At the r2SCAN meta-GGA level, TaNb2P3 in Amm2, no. 38 shows an average DOS within approximately ±0.2 eV of the Fermi level of 0.179 states/eV per atom.
According to HSE06 hybrid DFT, Ag2Nb2O3Se3 in R3, no. 146 has a calculated bandgap of 0.0 eV.
According to DFT (PBE), Ga2AlAsSb2 in Imm2, no. 44 (-2% biaxial strain parallel to (001)) has a V/N of 27 Å³/atom.
As measured, H2NiO2 (P-3m1) has a volume of 7.80 Å³/atom (293 K, diffraction). At the LDA+U level, H2NiO2 in P-3m1, no. 164 shows a V/N of 7 Å³/atom.
According to PET-OMat-S (machine-learned potential), ordered Ge0.375Si0.625 in Pmm2, no. 25 has a V/N of 22 Å³/atom.
At the PET-OMat-S (machine-learned potential) level, TaNb5N6 in R32, no. 155 (6 GPa) shows a V/N of 11 Å³/atom.
As measured, Si3N4 (P31c) has a Young's modulus of 310 GPa (α, ceramic). As measured, Si3N4 (β, P63/m) has a shear modulus of 120 GPa (ceramic, sintered with 2 wt% Al2O3 and 6 wt% Y2O3, over 99.5% dense). According to PET-MAD-S 1.6 (machine-learned potential), alpha-Si3N4 in P31c, no. 159 has a G_VRH of 137.8 GPa, a modulus of elasticity (Hill average) of 343.3 GPa, an elastic stiffness c11 of 407.4 GPa, an elastic stiffness c12 of 134.4 GPa, an elastic stiffness c13 of 122.3 GPa and an elastic stiffness c33 of 449.0 GPa.
At the PBE+U level, TmEuHg2Sn in P42/mnm, no. 136 shows a V/N of 28 Å³/atom.
According to DFT (PBEsol), MnVAsP in P3m1, no. 156 (6 GPa) has a V/N of 13 Å³/atom.
At the DFT (PBEsol) level, YTaO4 in P-4m2, no. 115 shows a directionally averaged hole effective mass (harmonic mean) of 1.310 m0.
At the PET-OMat-S (machine-learned potential) level, GaScAl2N4 in R-3m, no. 166 (remark: without LO-TO splitting) shows an ω_max(Γ) of 735 cm⁻¹.
According to DFT (PBEsol), ZrMoO6 in Pmm2, no. 25 (-1% biaxial strain parallel to (100)) has a cell parameter a of 3.870 Å, a cell parameter along the b axis of 7.691 Å, a c lattice constant of 4.081 Å, a ρ_calc of 3.871 g cm⁻³, a mean NN distance of 1.888 Å and a shortest bond length from Mo to its first coordination sphere of 1.728 Å.